Computed values

compound & symmetry & system & measured & functional & remark & result \\
\hline
GeSi$_4$C (11$\bar{2}$0) & P3m1, No. 156 & t$_{film}$ = 5.5 Å & - & PBEsol & - & D(E) averaged from about 0.2 eV below to about 0.2 eV above E$_F$ 0.303 states/eV per atom \\
ScSbSe$_2$Te & R3m, No. 160 & atomically thin sheet, 3-layer-thick film & - & PBE+D3(BJ) & - & cleavage energy 0.59 J m⁻² \\
Al$_3$InO$_6$ & R3, No. 146 & - & - & PBE0@PBE & - & computed width of the largest electronic gap close to E$_F$ 6.239 eV; computed gap between the highest occupied and lowest unoccupied levels 6.239 eV \\
PtPdSi$_2$ & P2$_1$/m, No. 11 & Ge$_{Si}$ defect (site 1 of 2), 25% Ge-doped, at a (010) biaxial strain of -3% (ordered structure's axes) & - & PBE & - & D(E) averaged from about 0.4 eV below to about 0.4 eV above E$_F$ 0.240 states/eV per atom \\
K$_2$Na$_2$OCl$_2$ & I4/mmm, No. 139 & - & - & BLYP & - & computed E$_g$ 1.26 eV \\
InGaPAs & P3m1, No. 156 & Ga$_{As}^{0}$ defect, 36 atoms per supercell, pure elements as reference & - & LDA & doubtful: it includes the strain energy of another functional's geometry & ΔE$_f$ 1.75 eV \\
SiGe & P$\bar{3}$m1, No. 164 & Ga$_{Si}$ defect (next to 4 Si), doped with 25% gallium and biaxially strained by -1.2% in the (0001) plane & - & GFN1-xTB (tight binding) & - & computed gap between the highest occupied and lowest unoccupied levels 0.000 eV \\
HfZrSe$_4$ & P2/c, No. 13 & atomically thin sheet, thickness 1 layer & - & HSE06@PBE & - & electron affinity 4.63 eV \\
MgCdS$_2$ (11$\bar{2}$0) & P3m1, No. 156 & t$_{film}$ = 8.1 Å & - & r2SCAN+rVV10 & - & electron affinity 3.63 eV \\
CsCl-type LiPd & Pm-3m & Pt substituting for Pd, 1 in 16 & - & PBEsol & - & ΔE$_{sub}$ -0.13 eV \\
OsRuAs$_4$ (110) & P2/m, No. 10 & t$_{film}$ = 5.3 Å & - & PBEsol & - & electron affinity 4.41 eV \\
boron nitride & P$\bar{6}$m2, No. 187 & - & optical gap 6.04 eV (deep-UV cryogenic micro-photoluminescence of the exciton) & HSE06 & - & computed E$_g$ 5.67 eV \\
orthorhombic iron(II) disulfide & - & S$_{Fe}^{0}$ defect, 24-site supercell & - & PBE & doubtful: the moment doesn't fit the electron count, so bands are partly filled on this k-mesh & total spin moment m$_s$ of the cell 1.402 μB; maximum spin magnetic moment on a single atom 0.272 μB \\
hafnium orthosilicate (110) & F$\bar{4}$3m, No. 216 & t$_{film}$ = 8.7 Å & - & r²SCAN & - & electron affinity 4.99 eV \\
pyrite-type palladium diselenide & - & Sb$_{Se}$ defect, 6.25% Sb doping & - & rev-vdW-DF2 & - & length of lattice vector a 6.247 Å; average of the 4 shortest interatomic distances from the doping site 2.651 Å; relative variation of the volume per atom 0.998 % \\
indium(III) antimonide-I (110) & - & t$_{film}$ = 11.7 Å & - & r²SCAN & - & mean NN distance 2.827 Å; separation of the film's two opposite outermost atomic planes 9.823 Å; smallest interatomic separation 2.807 Å \\